Calculated properties

CdCs2Te2 (space group Ibam, orthorhombic), on the lattice of Fr2CdTe2 | HSE06 | calculated band gap 2.6 eV
Nb2AsP (space group Pc), +5.4% shear strain between [100] and [010] | HSE06 | calculated band gap 0.0 eV
AtH4N (space group Imm2, orthorhombic) | HSE06 (remark: doubtful: the pseudopotential, basis or grid may have caused an error) | calculated band gap 7.0 eV
F3O4PSn3 (space group R3, rhombohedral) | B1WC | calculated band gap 4.9 eV; vs measured: band gap 4.31 eV (powder, 295 K, diffuse reflectance)
CaO3Zn2 (space group Immm, orthorhombic) | r2SCAN | calculated band gap 1.8 eV
Al2As3In2Sb (space group P-4m2, tetragonal), -0.75% uniaxial strain along [001] | SCAN0 | calculated band gap 1.9 eV
Na3AgBr3I (space group Pm-3m) | HSE06 | calculated band gap 2.8 eV
HfO6SiSn2 (space group R3, rhombohedral) | HSE06 | calculated band gap 2.8 eV
As2Cd2Mg (space group P-3m1, trigonal) | PBEsol | calculated band gap 0.0 eV
Ca2O3Sr (space group P-3m1, trigonal) | HSE12 | calculated band gap 5.5 eV
AlCa3Ga2La3Si3 (space group C2, monoclinic) | HSEsol | calculated band gap 0.0 eV
Cd3K6O (space group C2/m, monoclinic) | HSE06 | calculated band gap 0.0 eV
HfPd10Ta (space group C2/m, monoclinic) | HSE06 | calculated band gap 0.0 eV
NaBiS2 (sodium bismuth sulfide) (space group R-3m, rhombohedral) | HSE06 | calculated band gap 2.1 eV; vs measured: NaBiS2 (alloy, Fm-3m): band gap 1.4 eV (nanostructure, optical absorption)
In5GaP4Sb2 (space group C222), +0.5% uniaxial strain along [010] | HSE06 | calculated band gap 0.7 eV
C4Si3Ti (space group Pmm2, orthorhombic), +0.5% biaxial strain in the (001) plane | r2SCAN+D3(BJ)-ATM | calculated band gap 1.6 eV
CsNa3P2Rb2 (space group R-3m, rhombohedral), on the lattice of CsRb2Na3As2 | HSE06 | calculated band gap 0.7 eV
Na2O4Pd3 (space group Immm, orthorhombic), +1% uniaxial strain along [001] | DD-RSH-CAM | calculated band gap 2.7 eV
Cr2W (space group Fd-3m, cubic) | MGGAC | calculated band gap 0.0 eV
KNaO2Tl2 (space group Cm, monoclinic) | DD-RSH-CAM | calculated band gap 2.2 eV
H2S3SeY2 (space group Pm, monoclinic) | HSE06+D3(BJ) | calculated band gap 2.8 eV
chalcopyrite beryllium silicon nitride (space group I-42d, tetragonal), +1.5% biaxial strain in the (100) plane | RS-DDH | calculated band gap 5.3 eV
HgS3TeZn3 (space group R3m, rhombohedral), +0.8% uniaxial strain along [1-100] | HSE06 | calculated band gap 0.0 eV
2H-tungsten diselenide (space group P6_3/mmc, hexagonal), +4.5% biaxial strain in the (0001) plane | HSE06 | calculated band gap 0.9 eV; vs measured: WSe2 (P63/mmc): band gap 1.2 eV (n-type)